{"formula": "Y6ScAlN8", "sg": "P2/m", "xc": "GW (G0W0@HSE06)", "calculated lowest direct bandgap [eV]": 1.171, "50th-percentile optical transition energy [eV]": 6.086}
{"formula": "WCl3Br", "sg": "C2/m", "case": "at 0.5 GPa", "xc": "EV93", "calculated lowest direct bandgap [eV]": 0.433}
{"formula": "Sn2HfF8", "sg": "C2/m", "xc": "hybrid DFT (HSE06)", "calculated lowest direct bandgap [eV]": 5.154}
{"formula": "Sb6SeTe8", "sg": "P3m1", "xc": "hybrid DFT (HSE06)", "calculated lowest direct bandgap [eV]": 0.359}
{"formula": "Se2Br", "sg": "C2/m", "xc": "B1WC", "calculated lowest direct bandgap [eV]": 1.615}
{"formula": "Ca2HfTiO6", "sg": "I4/m", "xc": "GW (G0W0@r²SCAN)", "calculated lowest direct bandgap [eV]": 4.914}
{"formula": "Zn4Cd6SeSTe8", "sg": "P1", "case": "(001) in-plane biaxial strain of -0.5%", "xc": "DFT (PBEsol)", "calculated lowest direct bandgap [eV]": 0.706}
{"formula": "Ca2Al2O5", "sg": "Immm", "case": "at the lattice parameters of Sr2Al2O5", "xc": "GW (G0W0@PBEsol)", "calculated lowest direct bandgap [eV]": 4.242}
{"formula": "cubic perovskite CsPbCl3", "xc": "DFT-LDA", "calculated lowest direct bandgap [eV]": 1.881}
{"formula": "C4H6O2", "sg": "P21/c", "xc": "DFT-LDA", "calculated lowest direct bandgap [eV]": 3.487}
{"formula": "C22H12N2O2S", "sg": "P-1", "case": "at 4 GPa", "xc": "HSE06+D3(BJ)", "calculated lowest direct bandgap [eV]": 1.227, "harmonic average of the effective mass of holes over crystal directions [m_e]": 2.478}
{"formula": "Ba2CuInO3S", "sg": "P4/nmm", "xc": "DFT (r2SCAN)", "calculated lowest direct bandgap [eV]": 0.887}
{"formula": "C5H4N2O3S2", "sg": "P-1", "case": "(001) in-plane biaxial strain of -2.4%", "xc": "HSE06+D3(BJ)", "calculated lowest direct bandgap [eV]": 3.218}
{"formula": "ZnSe", "sg": "P63/mmc", "xc": "MN15-L", "calculated lowest direct bandgap [eV]": 2.119, "measured": "ZnSe (F-43m): band gap = 2.7 eV (p-type)"}
{"formula": "BSc3N4", "sg": "Imm2", "xc": "revTPSS", "calculated lowest direct bandgap [eV]": 1.586}
{"formula": "C22H8S6", "sg": "P-1", "xc": "r²SCAN+D3(BJ)", "calculated lowest direct bandgap [eV]": 1.080}
{"formula": "Tl2SCl4Br2", "sg": "I4/mmm", "case": "at the lattice parameters of Tl2SeCl4Br2", "xc": "hybrid DFT (HSE06)", "calculated lowest direct bandgap [eV]": 2.914}
{"formula": "W2S3Se", "sg": "R3m", "case": "(0001) in-plane biaxial strain of -3.6%", "xc": "r²SCAN+rVV10", "calculated lowest direct bandgap [eV]": 2.150}
{"formula": "montroydite (HgO)", "sg": "Pnma", "case": "-2.4% uniaxial strain along [010]", "xc": "LDA (VWN)", "calculated lowest direct bandgap [eV]": 1.365}
{"formula": "BaCa3O12", "sg": "C2", "xc": "r²SCAN0", "calculated lowest direct bandgap [eV]": 5.799, "50th-percentile optical transition energy [eV]": 13.60}
{"formula": "Sr2CuGaO3S", "sg": "P4/nmm", "case": "[001], [110] shear strain component = +3.6%", "xc": "r²SCANh", "calculated lowest direct bandgap [eV]": 1.895, "measured": "unstrained Sr2CuGaO3S (P4/nmm): band gap = 2.43 eV (powder, diffuse reflectance)"}
{"formula": "MgHg5S3Te3", "sg": "P3m1", "xc": "M08-SO", "calculated lowest direct bandgap [eV]": 1.401}
{"formula": "W2TiMoS8", "sg": "P3m1", "xc": "hybrid DFT (HSE06)", "remark": "doubtful: the gap is so narrow that the bands may be crossed or inverted", "calculated lowest direct bandgap [eV]": 1.624}
{"formula": "Al4GeO4", "sg": "Cmc21", "xc": "DFT (PBEsol)", "calculated lowest direct bandgap [eV]": 2.423}